Computed values

Formula, Space group, Case, Functional, Remark, Result, lab value
Hf3ZrS8, Pmmm, -, r2SCAN, -, mean density of states in a window of roughly ±0.4 eV centred on EF 0.112 states/eV per atom, -
CaAs, P-62m, -1% strain applied along the [0001] axis, MACE-MPA-0 (machine-learned potential), -, V/N 26.3 Å3/atom, unstrained CaAs (P-62m): volume = 26.39 Å³/atom (diffraction)
TiTlBr6, R-3, -, rSCAN, -, mean density of states in a window of roughly ±0.2 eV centred on EF 0.451 states/eV per atom, -
Zr2TiPt4Si4, Immm, "+2.4% uniaxial strain along [010], other dimensions held", PBEsol+DMFT, -, max. long-lived d moment (PM state) 0.270 Bohr magnetons; maximum short-time (τ = 0) d-shell moment 1.636 Bohr magnetons; effective mass enhancement 1.127, -
Ag3AsS4, Pmn21, at 2 GPa, PBEsol, -, V/N 20.6 Å3/atom, Ag3AsS4 (Pmn21) at ambient pressure: volume = 22.33 Å³/atom (diffraction)
MnCoSi2, P21, -, r2SCAN, doubtful: it includes the strain energy of another functional's geometry, formation energy -0.35 eV atom⁻¹, -
Mg3Al, I4/mmm, -, r2SCAN, -, V/N 20.6 Å3/atom, -
Sc4PtNi2Al, R-3m, -1.5% biaxial strain parallel to (0001), HSE06, -, mean density of states in a window of roughly ±0.2 eV centred on EF 0.495 states/eV per atom; strain energy per atom 4.859 meV/atom; ⟨σ∥⟩ (tension positive) -3.004 GPa, -
BaSrAl4Se4Te4, C222, -, PBEsol, -, hole eff. mass (directional harmonic avg.) 0.625 m₀; median photon energy of the optical transitions 4.847 eV, -
Y4N2STe2, C2/m, -, HSE06, -, V/N 24.0 Å3/atom, -
Mg3CuTi4N8, P1, lattice fixed to that of Mg3CdTi4N8, r2SCAN, -, mean density of states in a window of roughly ±0.4 eV centred on EF 0.307 states/eV per atom, -
Pt7Ni5, Pmm2, +1% biaxial strain parallel to (010), r2SCAN, -, V/N 13.8 Å3/atom, -
Cs2PdS2, Immm, lattice fixed to that of Cs2PdSe2, r2SCAN, doubtful, hole eff. mass (directional harmonic avg.) 1.595 m₀, -
YPd2P2, P4/nmm, -, PET-OMat-S (machine-learned potential), -, V/N 17.2 Å3/atom, -
Hf8In, I4/mmm, lattice fixed to that of Ti8In, r2SCAN, -, "average nearest-neighbour interatomic distance 2.901 Å; ⟨dNN⟩ (Hf site, 12-fold coordination) 2.928 Å", -
Zr6MnSn2, P-62m, -, r2SCAN, -, mean density of states in a window of roughly ±0.2 eV centred on EF 1.038 states/eV per atom, -
Cs2KSbF6, Fm-3m, -, r2SCAN, -, "mass density 4.233 g cm⁻³; average nearest-neighbour interatomic distance 2.457 Å; lattice parameter along the a axis 9.467 Å; ⟨dNN⟩ (Sb site, 6-fold coordination) 2.189 Å", -
C6N4, Pm-3m, -, PET-OMat-S+D3(BJ) (machine-learned potential), -, bulk modulus B0 373 GPa, -
Hg4SeS3, Cmmm, -, SevenNet-0 (machine-learned potential), without LO-TO splitting, highest-frequency Γ mode without LO–TO splitting 193 cm-1, -
LiSr2AuO4, P4/mmm, "(001)-plane biaxial strain: +2%, cell clamped out of plane", r2SCAN, -, hole eff. mass (directional harmonic avg.) 1.390 m₀; strain energy per atom 9.453 meV/atom; ⟨σ∥⟩ (tension positive) 5.444 GPa, -
Fe2Ir4GaAl, P4/mmm, -, r2SCAN+rVV10, -, bulk modulus B0 257 GPa, -
TiRuRhAl, F-43m, -, PET-OMat-S (machine-learned potential), -, lowest Γ-point phonon frequency excluding acoustic modes (imaginary reported as negative) 222.4 cm-1, -
MgHg4S5, P3m1, -1% strain applied along the [1-100] axis, MACE-MPA-0 (machine-learned potential), -, strain energy per atom 0.340 meV/atom; longitudinal stress in uniaxial tension (+) or compression (−) -0.409 GPa, -
InAl5P2As4, P3m1, at p = 1.5 GPa, PBEsol, -, hole eff. mass (directional harmonic avg.) 0.271 m₀, -
In4HgS3, P2/c, -, PBEsol, -, V/N 22.9 Å3/atom, -
MgSn2HgSe4, Imma, "ordered, space group Imma, 62% unlike pairs", PBEsol, -, mean density of states in a window of roughly ±0.4 eV centred on EF 0.258 states/eV per atom; relative energy E_rel (reference: P2/m ordering) 8.015 meV/atom, -
Sr2Al3GaSe8, Pm, on the lattice of Ba2Al3GaSe8, N12, -, hole eff. mass (directional harmonic avg.) 0.756 m₀, -
In2Sn7, P-31m, +1% biaxial strain parallel to (0001), PET-OMAD-S (machine-learned potential), -, strain energy per atom 0.965 meV/atom; ⟨σ∥⟩ (tension positive) 0.582 GPa, -
SnReMoS6, P3m1, -, r2SCAN+rVV10, -, V/N 19.6 Å3/atom, -
face-centered cubic Pt, -, -, r2SCAN, -, mean density of states in a window of roughly ±0.2 eV centred on EF 1.766 states/eV per atom; Fermi velocity averaged over the Fermi surface 4.276 10⁵ m/s, -
Sr2PtCu, P63/mmc, -1.5% biaxial strain parallel to (0001), r2SCAN+SOC, -, mean density of states in a window of roughly ±0.2 eV centred on EF 0.682 states/eV per atom; strain energy per atom 4.943 meV/atom; ⟨σ∥⟩ (tension positive) -1.635 GPa, -
Ta2VSnSe8, P3m1, -, TM, -, mean density of states in a window of roughly ±0.4 eV centred on EF 0.475 states/eV per atom; spin polarization around the Fermi energy 33.66 %; maximum spin magnetic moment on a single atom 1.307 Bohr magnetons, -